Computed values

We ran r²SCAN+U on Ba3FeSbO7 (space group I4mm) and found that its maximum local magnetic moment is 3.84 μB, its saturation magnetization is 0.00 T and its lowest energy among non-FM spin configurations, referenced to FM is -170 meV per magnetic atom. When LiMgPdSn-type MnFeCoGe is calculated with r2SCAN meta-GGA, the maximum local magnetic moment is 2.97 μB, the saturation magnetization is 1.03 T, the abs(P(E_F)) is 81 % and the lowest energy among non-FM spin configurations, referenced to FM is 16 meV per magnetic atom. As measured, it has a saturation moment per atom of 1.052 μB (5 K, SQUID magnetometry).